Simulation summary

* Sr3SbCl3 (space group Pm-3m): PET-OMat-S+D3(BJ) (machine-learned potential) volume 34.8 Å³/atom
* tetragonal BaFCl (space group P4/nmm): r2SCAN volume 23.3 Å³/atom; vs observed: volume = 23.56 Å³/atom (diffraction)
* Si4SSe7 (space group C2): r2SCAN energy of formation -0.54 eV/atom
* L12 InLa3 (space group Pm-3m): r2SCAN+D3(BJ) volume 31.9 Å³/atom; vs observed: volume = 32.88 Å³/atom (diffraction)
* MgMnSe2 (space group P-4m2): r2SCAN+rVV10 net moment 0.00 μB/atom
* cubic aluminum arsenide (space group Pa-3): GFN1-xTB (tight binding) volume 19.4 Å³/atom; vs observed: AlAs (F-43m): volume = 22.67 Å³/atom (diffraction)
* wurtzite indium(III) nitride (space group P63mc), at p = 3 GPa: PBE+D3 volume 15.9 Å³/atom; vs observed: InN (P63mc) at ambient pressure: volume = 15.39 Å³/atom (diffraction)
* 2H-SiC (space group P63mc), +2.25% shear strain between [1-100] and [0001]: PBEsol hole mass (harmonic mean over directions) 0.687 m_e, energy relative to the unstrained cell 2.451 meV/atom, shear stress 3.371 GPa; vs observed: unstrained SiC (alpha, wurtzite, P63mc): hole mass = 1 m_e (300 K)